Computed values

r2SCAN gives CuPt-type PtAg an electronic density of states near the Fermi level (within about 0.2 eV) of 0.374 states/eV per atom, an average v_F of 9.018 10⁵ m/s, a direction-averaged Drude plasma frequency of 7.181 eV, a basal-plane Drude plasma energy ħω_p of 7.876 eV, an ω_p ∥ c of 5.532 eV and a (ρλ)_avg over directions of 8.761 10⁻¹⁶ Ω m².

r²SCAN+D3(BJ) predicts that L12 Ag3In (P = 5 GPa) (remark: doubtful) has an electronic density of states near the Fermi level (within about 0.2 eV) of 0.270 states/eV per atom.

PBE gives N4 Nb1 Zr3 (P4/mmm) an electronic density of states near the Fermi level (within about 0.2 eV) of 0.363 states/eV per atom.

optB86b-vdW predicts that hcp zirconium has an electronic density of states near the Fermi level (within about 0.2 eV) of 1.022 states/eV per atom and an average v_F of 3.317 10⁵ m/s.

PBE gives Ga2 Y1 (P6/mmm) (biaxially strained by +3.6% in the (0001) plane) an electronic density of states near the Fermi level (within about 0.2 eV) of 0.439 states/eV per atom and an average v_F of 6.321 10⁵ m/s.

When unstrained Ta (Im-3m) is measured, the plasma energy is 7.2 eV (295 K, Drude fit). PBE predicts that Ta (tantalum) (Im-3m) (biaxially strained by +1% in the (001) plane) has an electronic density of states near the Fermi level (within about 0.2 eV) of 1.370 states/eV per atom, an average v_F of 5.774 10⁵ m/s, a direction-averaged Drude plasma frequency of 8.593 eV, a basal-plane Drude plasma energy ħω_p of 8.506 eV, an ω_p ∥ c of 8.765 eV and a (ρλ)_avg over directions of 4.347 10⁻¹⁶ Ω m².

r2SCAN predicts that Mo1 Ni1 Ti1 W1 (F-43m) has an electronic density of states near the Fermi level (within about 0.2 eV) of 1.219 states/eV per atom, an average v_F of 2.746 10⁵ m/s, a Hill shear modulus of 79.81 GPa, an isotropic Young's modulus in the Voigt–Reuss–Hill (VRH) scheme of 214.3 GPa, a C11 of 305.5 GPa and a C12 of 188.3 GPa.

r²SCAN+SOC gives θ-TaN (P-6m2) an electronic density of states near the Fermi level (within about 0.2 eV) of 0.017 states/eV per atom.

LDA predicts that Hf1 N3 Nb1 Ti1 (I4mm) has an electronic density of states near the Fermi level (within about 0.2 eV) of 0.335 states/eV per atom.

PW91 gives Ca1 Pt5 (P6/mmm) an electronic density of states near the Fermi level (within about 0.2 eV) of 0.637 states/eV per atom.

r2SCAN predicts that N1 Ru1 W1 (P4/nmm) (using the ZrWN cell parameters) has an electronic density of states near the Fermi level (within about 0.2 eV) of 0.926 states/eV per atom.

When unstrained Al (Fm-3m) is measured, the plasma energy is 15.3 eV (Drude fit to optical data) and the product of resistivity and mean free path is 7.6 10⁻¹⁶ Ω m² (single crystal, by Fuchs' model, residual resistivity against thickness). PBEsol gives Al (aluminum) (-1% [110] uniaxial strain) an electronic density of states near the Fermi level (within about 0.2 eV) of 0.381 states/eV per atom, an average v_F of 14.89 10⁵ m/s, a direction-averaged Drude plasma frequency of 12.43 eV, a (ρλ)_avg over directions of 5.031 10⁻¹⁶ Ω m², an energy difference ΔE with respect to the unstrained lattice of 0.869 meV per atom and a uniaxial tensile stress (negative in compression) of -1.392 GPa.

PBE predicts that Cu1 Pd1 Sb1 Sn1 (P3m1) has an electronic density of states near the Fermi level (within about 0.2 eV) of 0.390 states/eV per atom and an average v_F of 8.898 10⁵ m/s.

PBEsol gives C1 N1 Ti1 W1 (P4/mmm) an electronic density of states near the Fermi level (within about 0.2 eV) of 0.453 states/eV per atom, a direction-averaged Drude plasma frequency of 8.434 eV, a basal-plane Drude plasma energy ħω_p of 8.210 eV, an ω_p ∥ c of 8.864 eV, a (ρλ)_avg over directions of 5.540 10⁻¹⁶ Ω m² and an in-plane ρλ product of 5.916 10⁻¹⁶ Ω m².

r2SCAN predicts that AgZnN (F-43m) has an electronic density of states near the Fermi level (within about 0.2 eV) of 0.161 states/eV per atom and an average v_F of 2.584 10⁵ m/s.

PBE predicts that rock-salt ZrC (Fm-3m) (+1.12% shear strain between [110] and [001]) has an electronic density of states near the Fermi level (within about 0.2 eV) of 0.153 states/eV per atom, an average v_F of 5.486 10⁵ m/s, a direction-averaged Drude plasma frequency of 3.145 eV, a (ρλ)_avg over directions of 31.68 10⁻¹⁶ Ω m², an energy difference ΔE with respect to the unstrained lattice of 0.785 meV per atom and a shear stress τ of 1.727 GPa.

TPSS predicts that Al1 N2 Nb1 (P3m1) (using the WAlN2 cell parameters) has an electronic density of states near the Fermi level (within about 0.2 eV) of 0.515 states/eV per atom and an average v_F of 2.421 10⁵ m/s.

PBE predicts that Cu1 Ni1 (I4_1/amd) (remark: doubtful) has an electronic density of states near the Fermi level (within about 0.2 eV) of 1.075 states/eV per atom.

PBE predicts that HfV3N4 (P4/mmm) has an electronic density of states near the Fermi level (within about 0.2 eV) of 0.852 states/eV per atom.

PBEsol gives C3 Hf2 Nb2 (I4/mmm) (using the Nb2W2C3 cell parameters) an electronic density of states near the Fermi level (within about 0.2 eV) of 0.565 states/eV per atom.

r2SCAN predicts that inverse perovskite Ti3InC has an electronic density of states near the Fermi level (within about 0.2 eV) of 0.633 states/eV per atom.

PBE gives HfTiN2 (P-6m2) an electronic density of states near the Fermi level (within about 0.2 eV) of 0.288 states/eV per atom.

PBE+SOC gives C1 Hf1 N1 Ta1 (P4/mmm) an electronic density of states near the Fermi level (within about 0.2 eV) of 0.316 states/eV per atom and an average v_F of 8.961 10⁵ m/s.

PBE gives D019 Ti3Sn an electronic density of states near the Fermi level (within about 0.2 eV) of 1.029 states/eV per atom.